Computed values

compound & space group & method & result & expt. \\
\hline
ordered GeTe0.5Se0.5 & R3m, No. 160 & r2SCAN+D4 & enthalpy of formation -0.1 eV atom⁻¹ & - \\
VOF & Pmn21, No. 31 & PBE & B0 151 GPa & - \\
Ni3Co3O8 & R-3m, No. 166 & r2SCAN+U & ρ 5.86 g/cm³; energy relative to competing phases 19 meV per atom; DOS at the Fermi level 0.27 per eV per atom & - \\
Li2SrCa2O4 & R-3m, No. 166 & an optimally tuned hybrid with spin-orbit coupling & calculated E_gap 6.4 eV & - \\
AgF2 & Pa-3, No. 205 & PBE & highest magnetic moment on any atom 0.55 μB; magnetisation μ0M 0.28 T; Fermi-level spin polarization magnitude 79 %; E(lowest non-FM order) − E(FM) 11 meV per magnetic atom & AgF2 (Pbca): ordered moment 0.7 μB (for Ag) \\
KHg2Tl & P63/mmc & r2SCAN & ρ 8.62 g/cm³; energy relative to competing phases 29 meV per atom; cohesive energy per atom 1.16 eV atom⁻¹; DOS at the Fermi level 0.40 per eV per atom & - \\
Gd2OsO7 & Pmma & r2SCAN & enthalpy of formation -2.4 eV atom⁻¹ & - \\
Ni2CoGa & Fm-3m & r2SCAN & shear modulus μ 43 GPa; Young's modulus 120 GPa & - \\